We ran r2SCAN on monoclinic Ga2Cd2TlKRb4Se8 (P2_1) and found that its mass per unit volume is 4.54 g/cm^3, its energy above the convex hull of competing phases is 3 meV per atom and its cohesion energy is 2.98 eV per atom. We ran r2SCAN+rVV10 on hexagonal neodymium trihydroxide (P6_3/m) and found that its ΔH_f is -2.1 eV per atom. In experiments on it, the formation enthalpy is -1403 kJ/mol (powder, 298.15 K, solution calorimetry). We ran r2SCAN+rVV10 on the (120) facet of tetragonal ordered Ge0.75Si0.25S2 (P-4) and found that its surface energy γ is 0.6 J m⁻². When AlSb (F-43m) is calculated with r2SCAN+rVV10, the mass per unit volume is 4.23 g/cm^3, the energy above the convex hull of competing phases is -238 meV per atom and the cohesion energy is 3.51 eV per atom. In experiments on it, the density is 4.26 g/cm³ (300 K) and the cohesive energy is 160 kcal/mol. We ran r2SCAN on trigonal BiGaBa (P3m1) and found that its atomic volume is 34 Å3/atom. We ran r2SCAN on tetragonal AgNa2PS4 (I-4) and found that its atomic volume is 22 Å3/atom. We ran HSE06 on rhombohedral Os3RuGe4 (R3) and found that its computed energy gap is 0.8 eV. When the (116) surface of Fe2Ni (I4/mmm) is calculated with r2SCAN, the vacuum work function is 4.2 eV.